rhombohedral BiSbTe3 (R3m, #160), In_Bi, site fraction 1/7 by hybrid DFT (HSE06) -> calculated widest gap near the Fermi level 0.791 eV, calculated gap between filled and empty levels 0.791 eV
InGa2N3 (P3m1) by HSEsol -> calculated widest gap near the Fermi level 1.359 eV, calculated gap between filled and empty levels 1.359 eV
hexagonal MoSSe (P-6m2, #187), V_Se[0], 24-atom supercell by HSEsol -> calculated widest gap near the Fermi level 0.715 eV, calculated gap between filled and empty levels 0.715 eV [experimental value: MoSSe (P3m1): optical gap = 1.68 eV (film, 1 layer, photoluminescence)]
baddeleyite-type HfO2, W_Hf, site fraction 1/8 by DFT (r2SCAN) -> calculated widest gap near the Fermi level 2.413 eV, calculated gap between filled and empty levels 1.560 eV [experimental value: undoped HfO2 (monoclinic, P21/c): band gap = 6.0 eV (approximate)]
tetragonal VScSr2O6 (I4/m, #87), v_O[0] (6-fold site), 30-atom supercell by DFT (PBE) -> calculated widest gap near the Fermi level 1.429 eV, calculated gap between filled and empty levels 0.000 eV
BaPbSn2O6 (Amm2) by revPBE+D3(BJ) -> calculated widest gap near the Fermi level 0.930 eV, calculated gap between filled and empty levels 0.930 eV
tetragonal Bi2LuO4Cl (P4/mmm, #123) by PBE+D4 -> calculated widest gap near the Fermi level 1.110 eV, calculated gap between filled and empty levels 1.110 eV
trigonal ordered W0.5Mo0.5S1.75Se0.25 (P3m1, #156), V_S[0] (site 2 of 7), 36-atom supercell by r2SCAN+D3(BJ) -> calculated widest gap near the Fermi level 0.290 eV, calculated gap between filled and empty levels 0.139 eV
orthorhombic PbFCl (Pmmn, #59), Se_F, -2% biaxial strain in the (100) plane, 1/8 doping by HSEsol -> calculated widest gap near the Fermi level 2.500 eV, calculated gap between filled and empty levels 0.000 eV, net spin moment of the cell 1 μB, largest spin moment on one atom 0.446 μB [experimental value: undoped PbFCl (P4/nmm): optical gap = 4.59 eV (single crystal, transmission edge)]
calcite-type AlBO3 by mBJ -> calculated widest gap near the Fermi level 8.242 eV, calculated gap between filled and empty levels 8.242 eV
orthorhombic ordered Cd0.5Mg0.5S0.5Se0.5 (Pmm2, #25) by DFT (r2SCAN) -> calculated widest gap near the Fermi level 2.170 eV, calculated gap between filled and empty levels 2.170 eV
CsCl-type TlI (Pm-3m, #221) by B3LYP -> calculated widest gap near the Fermi level 2.916 eV, calculated gap between filled and empty levels 2.916 eV [experimental value: TlI (Cmcm): band gap = 2.79 eV]
Mo3S4SeTe (Cm), neutral Se-on-S antisite (site 2 of 4), 27-atom cell by HSE06@PBE -> calculated widest gap near the Fermi level 1.244 eV, calculated gap between filled and empty levels 1.244 eV
orthorhombic HfSnO4 (Cmmm, #65) by HSE06@PBE -> calculated widest gap near the Fermi level 4.197 eV, calculated gap between filled and empty levels 4.197 eV
trigonal ordered CuGa0.5Al0.5O2 (P-3m1, #164) by PBE+D3(BJ) -> calculated widest gap near the Fermi level 1.385 eV, calculated gap between filled and empty levels 1.385 eV [experimental value: CuGa0.5Al0.5O2 (alloy, R-3m): band gap = 2.84 eV (optical absorption)]
tetragonal CsAs4F13 (I-4, #82) by HSE06@PBE -> calculated widest gap near the Fermi level 6.906 eV, calculated gap between filled and empty levels 6.906 eV